HSE06 run on C1 Nb1 Ti1 (I41md), using the TiVC cell parameters finished: calculated bandgap energy = 0.0 eV
DD-RSH-CAM run on Cs4OCl2 (I4/mmm) finished: calculated bandgap energy = 3.6 eV
r²SCAN+rVV10 run on Rh3 Sn1 (P63/mmc), using the Ni3Sn cell parameters finished: calculated bandgap energy = 0.0 eV
LDA run on HgZnS2 (Pna21) finished: calculated bandgap energy = 0.5 eV
r²SCAN+SOC run on Co1 Pt2 (Immm) finished: calculated bandgap energy = 0.0 eV
HSE06+D3(BJ) run on P1 Si1 (R3m), ε = +3% along [1-100], all other strain components zero finished: calculated bandgap energy = 0.6 eV; vs expt.: unstrained P1 Si1 (Cmc21): band gap = 1.71 eV
r²SCAN run on In2 S3 (C2/m), using the Sc2S3 cell parameters finished: calculated bandgap energy = 1.2 eV; vs expt.: unstrained In2 S3 (I41/amd): band gap = 2.1 eV
r²SCAN+D3(BJ) run on La1 Nb1 O4 (P2/c) finished: calculated bandgap energy = 3.9 eV; vs expt.: La1 Nb1 O4 (monoclinic fergusonite, C2/c): band gap = 4.35 eV (powder, UV-vis diffuse reflectance)
r²SCAN run on Ag1 Au1 Pt2 Zr8 (I4/mmm), under biaxial strain of -2.4% in the (100) plane, other dimensions fixed finished: calculated bandgap energy = 0.0 eV
r²SCAN50 run on α-MgSO4, pressure: 2.5 GPa finished: calculated bandgap energy = 11.8 eV
PBEsol0+SOC run on Pb1 Se1 Te1 Zn1 (P3m1), using the CdZnSeTe cell parameters finished: calculated bandgap energy = 1.0 eV
r²SCAN+SOC run on Be2 Cd1 Te5 Zn2 (R3m) finished: calculated bandgap energy = 1.7 eV
rVV10 run on Br2 I1 O1 Ta1 (C2/m) finished: calculated bandgap energy = 1.2 eV
PBEsol run on HfAu2Mg (P4/mmm) finished: calculated bandgap energy = 0.0 eV
optB86b-vdW run on Ag2 Ca1 S2 Se2 Si1 (C2) finished: calculated bandgap energy = 0.2 eV
TM run on Cu6 S4 Se4 Sn1 W1 (Imm2), under biaxial strain of +2.4% in the (010) plane, other dimensions fixed finished: calculated bandgap energy = 0.4 eV
HSE06 run on Ga1 Nb1 O4 (P21212) finished: calculated bandgap energy = 3.7 eV
HSE06 run on Mg4ZnCdS6 (C2/m), at 20 GPa finished: calculated bandgap energy = 2.9 eV
DD-r²SCANH run on F1 Se1 Y1 (P63mc) finished: calculated bandgap energy = 4.2 eV
HISS run on In3Ga5Se5S3 (P3m1), at 1 GPa finished: calculated bandgap energy = 2.0 eV
CAM-B3LYP run on Cl6 Li1 Rb2 Sb1 (Fm-3m), using the Rb2LiAlCl6 cell parameters finished: calculated bandgap energy = 6.4 eV
DD-RSH-CAM run on Cs2 Ga1 H6 Na1 (Fm-3m), using the Cs2NaInH6 cell parameters finished: calculated bandgap energy = 3.0 eV
HSE06 run on As5 B1 Ga3 In1 (Cm) finished: calculated bandgap energy = 1.0 eV
HISS run on Al1 Ba2 Si3 (Imm2) finished: calculated bandgap energy = 0.0 eV
r²SCAN run on Ag1 Cl6 Ta1 (R-3), pressure: 1.5 GPa finished: calculated bandgap energy = 2.2 eV
B1WC run on Al1 P1 S2 Se2 (C2) finished: calculated bandgap energy = 2.8 eV
r²SCANh run on vacancy-ordered double perovskite Cs2ZrBr6 (Fm-3m), on the lattice of Rb2ZrBr6 finished: calculated bandgap energy = 3.8 eV; vs expt.: Cs2ZrBr6 (Fm-3m): optical gap = 3.76 eV (nanostructure, UV-visible absorption onset)
HSE06 run on Hf1 P2 Y1 (C2/m) finished: calculated bandgap energy = 0.0 eV
HSEsol run on Ba2 Lu1 O6 Pd1 (Fm-3m) finished: calculated bandgap energy = 0.0 eV
HSE06 run on ordered Si0.2Ge0.8 (R3m) finished: calculated bandgap energy = 1.0 eV; vs expt.: Si0.2Ge0.8 (alloy, Fd-3m): band gap = 0.86 eV (single crystal)
AM05 run on Cs1 Na1 O4 Os1 (I-4), (100) in-plane biaxial strain of -1% finished: calculated bandgap energy = 1.1 eV
HSE06 run on Ba2TlTaO6 (Fm-3m) finished: calculated bandgap energy = 4.0 eV